DFT results

Within HSE06@PBE, monoclinic HZO (HfZrO4) (Pc, #7) (uniaxially strained by +2.25% along [001]) is found to have a calculated bandgap of 5.77 eV.
Within PBE0@PBE, a two-dimensional crystal of lead iodide (PbI2) (both in-plane lattice constants changed by +2%) is found to have a calculated bandgap of 3.87 eV.
orthorhombic AlGaPAs (Pmc2_1, #26) was studied in HSE06@PBE, where its calculated bandgap equals 1.80 eV.
Measurements on BaZrO3 (Pm-3m) find a band gap of 4.97 eV (powder, 295 K, diffuse reflectance). Within mBJ, cubic perovskite barium zirconate is found to have a calculated bandgap of 4.13 eV.
Measurements on Al0.5Ga1.5O3 (alloy, monoclinic beta, C2/m) find a band gap of 5.15 eV (film, XPS energy loss onset). Ga3AlO6 (Cm) was studied in GLLB-SC, where its calculated bandgap equals 4.85 eV.
Experimentally, unstrained Sb2S3 (orthorhombic stibnite, Pnma) has a band gap of 1.7 eV (single crystal, optical absorption). Within PBEsol+D3(BJ), monoclinic antimony trisulfide (Sb2S3) (C2/m, #12) ([100] axis strained by -4.5%, remaining dimensions unchanged) is found to have a calculated bandgap of 0.63 eV.
Within DFT-PBE, rhombohedral ZrMoN2 (R-3m, #166) (with the lattice vectors of TiMoN2) is found to have a calculated bandgap of 0.00 eV.
Experiment gives In2O3 (Ia-3) a band gap of 2.62 eV (single crystal, indirect forbidden transition, optical absorption). Within HSE06@PBE, monoclinic indium oxide (In2O3) (C2/m, #12) is found to have a calculated bandgap of 2.44 eV.
rhombohedral Li2SbNbO6 (R3, #146) was studied in DFT (LDA), where its calculated bandgap equals 2.80 eV.
Within DFT (LDA), hexagonal Mg2SbSe2 (P6_3/mmc, #194) is found to have a calculated bandgap of 0.00 eV.
Within PBE0, tetragonal Cs2PbSnBr6 (P4/mmm, #123) ((110) plane strained biaxially by +2.4%) is found to have a calculated bandgap of 2.50 eV.
rhombohedral ScTiC2 (R-3m, #166) ([0001] axis strained by +2%, remaining dimensions unchanged) was studied in DFT-PBE, where its calculated bandgap equals 0.00 eV.
YScAlN3 (C2/m) was studied in DFT-PBEsol, where its calculated bandgap equals 0.24 eV.
Within hybrid DFT (HSE06), monoclinic SnCu3O4 (P2/m, #10) (under an applied pressure of 1.5 GPa) is found to have a calculated bandgap of 2.04 eV.
Within HSE06@PBE, LiH (Fm-3m) (+2% uniaxial strain along [111]) is found to have a calculated bandgap of 3.99 eV.
Experiment gives GeO2 (P42/mnm) a band gap of 4.6 eV (rutile, single crystal, spectroscopic ellipsometry). argutite (germanium dioxide) was studied in DFT-PBE, where its calculated bandgap equals 0.92 eV.